Computed values

Hg₆STe₅ [P-4m2]
functional: Stillinger-Weber (force field)
compression modulus: 46 GPa

BAs [Fmm2]
functional: r2SCAN+rVV10
V/N: 19 Å³ per atom
experiment: BAs (F-43m): volume 13.63 Å³/atom (diffraction)

YIn2AlO6 [R3]
functional: LDA
remark: doubtful
directionally averaged hole effective mass (harmonic mean): 3.617 mₑ

HfSiO₄ [I4₁/amd]
functional: PBE
remark: without LO-TO splitting
highest phonon wavenumber at q = 0 (without LO–TO splitting): 979 cm^-1
experiment: highest zone-centre phonon 1018 cm⁻¹ (Raman spectroscopy)

BaMnAsBi [I4/mmm]
functional: PBEsol
max. atomic spin moment ms: 3.487 Bohr magnetons

Pt₆TaGeSi [P-6]
functional: PBEsol
ΔHf: -0.4 eV/atom

B2 AuZn [Pm-3m], -2% biaxial strain in the (001) plane
functional: PBE
softest optical mode frequency at q = 0 (negative if unstable): 127.0 cm^-1

Pb2AlNbO6 [P4/mmm]
functional: MACE-MPA-0 (machine-learned potential)
V/N: 13 Å³ per atom

MgZn2S3 [P3m1], +2% biaxial strain in the (0001) plane
functional: PET-OMAD-S+D3(BJ) (machine-learned potential)
softest optical mode frequency at q = 0 (negative if unstable): 58.90 cm^-1

lanthanum yttrium aluminum oxide LaYAl₂O₆ [P4/mmm]
functional: PBE
length of lattice vector a: 5.333 Å
c-axis lattice parameter: 3.761 Å
theoretical density: 5.864 g cm⁻³
average nearest-neighbour interatomic distance: 2.037 Å

galena (PbS) [Fm-3m]
functional: PBEsol
V/N: 26 Å³ per atom
experiment: volume 26.15 Å³/atom (diffraction)

NiClI, sheet, -1% biaxial strain in its plane
functional: HSE03
magnetic moment: 0.7 μ_B/atom

TaWAl₁₀ intermetallic [P312]
functional: PBE
V/N: 16 Å³ per atom

LiPO₃ [R3m]
functional: PBE+D3(BJ)
computed lowest direct bandgap: 3.384 eV

Cd₃Be₃SSe₅ [P3m1], (0001) biaxial strain, ε = -3%
functional: PBEsol+D3
directionally averaged hole effective mass (harmonic mean): 0.355 mₑ

indium gallium oxide InGaO₃ [Cm], uniaxial strain ε = -0.75% along [010]
functional: PBEsol
longest center-to-vertex distance in the O coordination polyhedron: 2.182 Å
average transverse strain: 0.211 %

WAl₂ intermetallic [Fm-3m], in the unit cell of TaAl₂
functional: PBE
remark: without LO-TO splitting
highest phonon wavenumber at q = 0 (without LO–TO splitting): 243 cm^-1

Mg2AgSn2 [I41/amd]
functional: revTPSS
electronic density of states near the Fermi level (within about 0.2 eV): 0.415 states/eV per atom

lanthanum titanium ruthenium oxide La₂TiRuO₆ [P4/mmm], at 4 gigapascals
functional: PBEsol
electronic density of states near the Fermi level (within about 0.2 eV): 0.288 states/eV per atom

Al₂NP [P3m1]
functional: PBE
remark: doubtful
modulus of rigidity (Hill average): 57.27 GPa
Hill-averaged Young's modulus: 146.6 GPa
single-crystal elastic constant C11: 180.2 GPa
single-crystal elastic constant C12: 74.83 GPa
single-crystal elastic constant C13: 62.78 GPa
single-crystal elastic constant C33: 243.4 GPa

hafnium titanium niobium carbide HfTi₄NbC₆ [P3m1]
functional: PET-MAD-S 1.6 (machine-learned potential)
softest optical mode frequency at q = 0 (negative if unstable): 99.53 cm^-1

Al3InN4 [Amm2], Ima2 order
functional: r2SCAN
energy relative to the ordered P-43m structure: 23.92 meV atom⁻¹

anti-K2NiF4-type Ba₄As₂O, (100) biaxial strain, ε = +0.8%
functional: SevenNet-l3i5 (machine-learned potential)
elastic strain energy: 0.868 meV atom⁻¹
average in-plane stress (tensile positive): 0.505 GPa

Co₇Pd₃ intermetallic [P3m1], uniaxial strain ε = -1% along [1-100]
functional: PBE
electronic density of states near the Fermi level (within about 0.2 eV): 0.935 states/eV per atom
electron spin polarization in an energy window around EF: -66.93 %
max. atomic spin moment ms: 1.896 Bohr magnetons
elastic strain energy: 0.857 meV atom⁻¹
uniaxial stress σ (positive in tension): -2.275 GPa

W₃Nb intermetallic [Pm-3m]
functional: PBEsol
electronic density of states near the Fermi level (within about 0.2 eV): 1.419 states/eV per atom
avg. Fermi velocity vF: 3.396 10⁵ m/s

tetragonal ZrO₂, -1.5% (001) biaxial strain, out-of-plane dimension fixed
functional: PBEsol
remark: without LO-TO splitting
highest phonon wavenumber at q = 0 (without LO–TO splitting): 669 cm^-1
experiment: unstrained ZrO2 (tetragonal, P42/nmc): highest zone-centre phonon 648 cm⁻¹ (powder, Raman spectroscopy)

PbMg3Se2Te2 [Cm]
functional: GLLB-SC
computed band gap: 3.0 eV

WZ InP
functional: TPSS
V/N: 26 Å³ per atom
experiment: InP (F-43m): volume 25.03 Å³/atom (diffraction)

Sn₂SeTe₃ [Pm]
functional: r2SCAN
ΔHf: -0.2 eV/atom

oldhamite (CaS), at 0.5 gigapascals
functional: PBEsol
V/N: 22 Å³ per atom
experiment: CaS (Fm-3m) at ambient pressure: volume 23.03 Å³/atom (diffraction)

palladium iridium platinum germanide Pd₃IrPt₂Ge₃ [Pm], (010) biaxial strain, ε = -3%
functional: r2SCAN
length of lattice vector a: 6.164 Å
unit cell dimension b: 3.908 Å
c-axis lattice parameter: 6.168 Å
theoretical density: 13.69 g cm⁻³
average nearest-neighbour interatomic distance: 2.444 Å
smallest first-neighbour distance of palladium: 2.377 Å

κ-Fe₃AlC [Pm-3m]
functional: PBEsol
polycrystalline transverse sound velocity: 3.989 km/s
elastic Debye temperature θD: 608.9 K